Simulation summary

HSE06 predicts that ZrPdIn5 (space group P4/mmm) has a DOS within ~0.4 eV of EF of 0.389 states/eV per atom. r2SCAN+SOC gives Si_Sn (11-fold site) in Sc2Rh3Sn2 (space group R3m) (1 in 8) a substitutional energy of 0.2 eV. PBEsol predicts that a (11-20)-oriented FeCo5Pd surface (space group R3m) (5.1 Å film) has a net magnetization of 1.7 Bohr magnetons per atom. WC predicts that Se_Te (site 6 of 6) in Cd2ZnTe3 (space group P1) (1 in 12) (remark: doubtful: it includes the strain energy of another functional's geometry) has a substitutional energy of -0.5 eV. r2SCAN predicts that the (110) surface of NbCoNiAl (space group F-43m) (10.4 Å film) (remark: doubtful) has a net magnetization of 0.2 Bohr magnetons per atom. HSEsol predicts that Sc3GaO (space group P63/mmc) has a DOS within ~0.2 eV of EF of 0.802 states/eV per atom. AM05 predicts that Sc4PtIn3 (space group P4/mmm) has a DOS within ~0.2 eV of EF of 0.791 states/eV per atom. r2SCAN gives NaAg3ZrSe4 (space group P-43m) a compression modulus of 32 GPa. r2SCAN gives Sc_La in SrLa2O4 (space group Fd-3m) (1 in 8) a calculated widest band gap in the vicinity of the Fermi level of 4.024 eV and a calculated occupied-unoccupied gap of 4.024 eV. MS0 predicts that Pt_Ti in Heusler TiCo2Al (1 in 8) has a DOS within ~0.4 eV of EF of 0.343 states/eV per atom, an electron spin polarization in an energy window around EF of 50.64 %, a net spin magnetization integrated over the cell of 10.2 μB and a largest on-site spin moment of 1.136 μB. SCAN+rVV10 gives Cd3Pb2Sn3S8 (space group Pmm2) (remark: doubtful: it includes the strain energy of another functional's geometry) an energy relative to the composition-weighted average of Pb5Sn3S8 and Cd5Sn3S8 in their Pmm2 forms of 31.48 meV/atom. HSE06 predicts that ordered Cs0.25Rb0.75PbBr3 (space group Im-3m) has a volume per atom of 42 Å^3/atom. sX-LDA gives a 2D slab of ordered Hf0.5Zr0.5SSe (space group Cm) (1 layer) (remark: doubtful) an E_vac − E_CBM of 5.3 eV. r2SCAN+SOC predicts that a (001)-oriented Zr4TaN4 surface (space group I4/m) (6.9 Å film) has a surface energy per unit area of 1.7 J m⁻². BEEF-vdW gives La2AgCu (space group Pmc21) a DOS within ~0.2 eV of EF of 0.846 states/eV per atom. LDA predicts that BaSrSnTiO6 (space group F-43m) (remark: doubtful) has a directionally averaged hole effective mass (harmonic mean) of 1.052 m0. r2SCAN predicts that Ti_i (q = 0) in TiNbF6 (space group Fm-3m) (32-atom cell) has a maximum host-atom displacement of 0.196 Å. MS-PBEl predicts that V_S (q = 0) (site 2 of 4) in Cd5ZnS4Te2 (space group P3m1) (36-atom cell) has a calculated widest band gap in the vicinity of the Fermi level of 0.211 eV and a calculated occupied-unoccupied gap of 0.211 eV. LDA predicts that ordered Ga0.6Al0.4Sb (space group C2) has a calculated widest band gap in the vicinity of the Fermi level of 0.470 eV and a calculated occupied-unoccupied gap of 0.470 eV. Experimentally, Ga0.6Al0.4Sb (alloy, F-43m) has a band gap of 1.16 eV (300 K, cast ingot, p-type 8.6e17 to 2.8e18 cm-3, optical). r2SCAN predicts that a (100) film of ScHfCu (about 8 Å thick, with Li for the outermost Cu) has a DOS within ~0.2 eV of EF of 0.924 states/eV per atom, an electron spin polarization in an energy window around EF of 17.34 % and a largest on-site spin moment of 0.277 μB. r2SCAN gives AgAlSTe (space group Cc) a directionally averaged hole effective mass (harmonic mean) of 0.419 m0, a Voigt–Reuss–Hill shear modulus of 19.11 GPa, a Hill-averaged Young's modulus of 51.49 GPa, an isotropic Poisson ratio (VRH) of 0.347, a longitudinal sound velocity vl (polycrystalline) of 4.130 km s⁻¹ and a polycrystalline shear wave velocity of 1.999 km s⁻¹. r2SCAN predicts that a (11-20)-oriented TiPdGe surface (space group P63mc) (8.4 Å film) (remark: doubtful: the average over energy may be far from the value at the Fermi level itself, and can even change the other way) has a DOS within ~0.2 eV of EF of 0.619 states/eV per atom. r2SCAN gives Cu substituting for Rh (site 1 of 2) in Ca2Rh4NiB4 (space group Fmmm) (1 in 12) a DOS within ~0.4 eV of EF of 0.208 states/eV per atom. SCAN+rVV10 gives Lu substituting for Zr in monoclinic ZrO2 (space group P21/c) (6.25% Lu) a calculated widest band gap in the vicinity of the Fermi level of 4.031 eV and a calculated occupied-unoccupied gap of 0.000 eV. Measurements on undoped ZrO2 (P21/c) find a band gap of 5.3 eV.